Calculated properties

We ran HSE03 on a sheet of InGaSe2 (space group P-3m1) (2 layers) and found that its electron affinity is 4.1 eV.
When B3Sb2As(100) (space group Imm2, orthorhombic) (3.6 Å film) is calculated with r2SCAN, the electron affinity is 4.1 eV.
We ran revPBE on w-BN(10-10) (6.6 Å film) and found that its ionization energy is 5.8 eV.
When an Ag substitutional (Ag_Cu) in Cu (1 in 27) is calculated with PBE, the substitution energy is 0.4 eV.
When ZrBr3Cl (space group P1) is calculated with PBE+D3(BJ), the formation energy is -1.7 eV/atom.
When a neutral Mn vacancy (V_Mn) in Cu3Au-type MnZn3 (32-atom cell) is calculated with PBE (remark: not the ground state), the density of states within about 0.4 eV of the Fermi level is 0.574 states/eV per atom, the spin polarisation near the Fermi level is -29.95 %, the net spin moment of the cell is 18.86 μB and the largest spin moment on one atom is 3.146 μB.
When a neutral Ge vacancy (V_Ge) (site 2 of 2) in Ge2SiN4 (space group Cc, monoclinic) (28-atom cell, from the pure elements) is calculated with PBEsol, the formation energy is 8.3 eV.
When Ge substituting for Si (next to 2 Co, 2 Ni and 6 Si) in CoNi3Si8 (space group Cmmm) (12.5% Ge) is calculated with PBE, the density of states within about 0.4 eV of the Fermi level is 0.217 states/eV per atom.
When Cd incorporated on the Sn sublattice (Cd_Sn) (site 1 of 2) in ZrAg5Sn2 (space group Pmm2, orthorhombic) (1 in 8) is calculated with r2SCAN, the substitution energy is 0.2 eV.
When a neutral Ga-on-Al antisite (site 2 of 2) in InGaAl2O6 (space group R3) (40-atom cell, from the pure elements) is calculated with PBEsol+D3(BJ) (remark: doubtful: it includes the strain energy of another functional's geometry), the formation energy is 2.8 eV.
When the (100) surface of TaWN2 (space group Pmn21) (6.1 Å film) is calculated with WC, the work function is 3.9 eV.
We ran HSE06 on a neutral S-on-W antisite in 2H-WS2 (space group P63/mmc) (24-atom cell) (remark: doubtful) and found that its computed widest gap near the Fermi level is 0.631 eV. In experiments on undoped WS2 (2H, P63/mmc), the band gap is 1.35 eV.
When ordered Mg0.5Zn0.5O (space group C2/m, monoclinic) is calculated with HSEsol, the computed band gap is 4.0 eV. In experiments on Mg0.5Zn0.5O (alloy), the band gap is 4.5 eV (film, metastable solid solution).
We ran PBE+rVV10L on GeSi2(010) (space group Imm2, orthorhombic) (5.9 Å film, hydrogen-capped) and found that its computed smallest direct gap is 1.482 eV.
When La6TiVO12 (space group P-62m) is calculated with PBEsol (remark: doubtful: two programs disagree under PBEsol), the largest spin moment on one atom is 1.630 μB.
We ran PBE on HfNiSi2 (space group Pmn21) and found that its density of states within about 0.4 eV of the Fermi level is 0.306 states/eV per atom.
We ran WC on the (11-20) surface of SrAu2 (space group P6/mmm) (4.8 Å film) and found that its density of states within about 0.2 eV of the Fermi level is 0.243 states/eV per atom.
When Fe2B(101) (space group I4/mcm, tetragonal) (4.7 Å film) is calculated with LDA, the work function is 4.8 eV. When Fe2B (I4/mcm) is measured, the work function is 3.3 eV.
We ran SCAN on a two-dimensional (2D) nanosheet of NbSe2 (space group P63/mmc, hexagonal) (3 layers) and found that its work function is 5.7 eV. Experimentally, NbSe2 (P63/mmc) has a work function of 5.9 eV.
We ran PBEsol on InGa3Al2Sb6 (space group P3m1, trigonal) and found that its lattice constant a is 4.386 Å and its lattice constant c is 21.50 Å.
We ran PBEsol on a neutral Zr vacancy (V_Zr) in Zr2Ta3 (space group R-3m, rhombohedral) (35-atom cell) and found that its mean outward shift of the defect site's first shell of neighbours is -0.171 Å and its largest shift of a host atom is 1.044 Å.
When t-ZrO2(100) (9.1 Å film) is calculated with PBE, the surface energy is 1.3 J/m2. When ZrO2 (tetragonal, P42/nmc) is measured, the mean surface energy is 0.9 J/m² (powder, nanostructure, surface enthalpy, nanocrystalline, area from XRD crystallite size, oxide melt solution calorimetry).
We ran PBEsol on GaAlNP(11-20) (space group P3m1, trigonal) (7.0 Å film) and found that its mean distance to the nearest neighbour is 1.973 Å, its distance between the film's outermost nuclei is 6.348 Å and its shortest distance between two atoms is 1.802 Å.
When Cd2TeS (space group P4/mmm) is calculated with PBE, the computed band gap is 0.0 eV.